Simulation summary

SnGe3TeSe3 (Pm) by rVV10 → volume 27 Å³/atom
ZnGa2S4 (Fd-3m) by PBE+D3(BJ) → energy relative to the I-4 structure 85.05 meV/atom
MoW3S2Se6 (Pm) by r²SCAN+rVV10 → calculated smallest direct gap 1.235 eV
MnP-type WP (Pnma), at 3 GPa by PBE → calculated band gap 0.0 eV; vs experiment: WP (B31, Pnma) at ambient pressure: band gap 0 eV (a metal, no gap)
Mg3BiPAs2 (P-6m2), at 0.5 GPa by r²SCAN → calculated band gap 0.0 eV
InTe (R3m) by PBE+D3(BJ) → density 5.722 g/cm³, mean distance to the nearest neighbour 2.825 Å, lattice constant a 4.324 Å, lattice constant c 26.07 Å, mean distance from the Te site to its 3 nearest neighbours 2.861 Å; vs experiment: InTe (tetragonal, I4/mcm): density 6.29 g/cm³
Ga4N3P (P3m1) by PBEsol → formation energy -0.4 eV/atom
HgSrN (P4_2/mmc) by PBE → volume 23 Å³/atom
AlNbO4 (P2_1/c) by GW (G0W0@PBE) → calculated band gap 2.8 eV
wurtzite MgTe, pressure: 1 GPa by PBEsol → calculated smallest direct gap 2.502 eV; vs experiment: MgTe (β, wurtzite, P63mc) at ambient pressure: band gap 3.49 eV (direct)
PbAs2Ta2O9 (I4/mmm) by MACE-MPA-0 (machine-learned potential) → volume 13 Å³/atom
Cd8Se3Te5 (Pm) by PBE → volume 34 Å³/atom
Ti3Al5 (Pmmm), -2% axial strain in the [100] direction by PBE → calculated band gap 0.0 eV
LiFeAs (P4/nmm), NM calculation by PBE → lattice constant a 3.786 Å, lattice constant c 6.108 Å, density 5.224 g/cm³, mean distance to the nearest neighbour 2.459 Å; vs experiment: LiFeAs (tetragonal, P4/nmm): a = 3.77, c = 6.351 Å (powder X-ray diffraction)
ZrSnC2 (P-4m2) by HSE06@PBE → calculated band gap 1.3 eV
Hf5Zr2C7 (I4/mmm) by LDA → density of states within about 0.4 eV of the Fermi level 0.151 states/eV per atom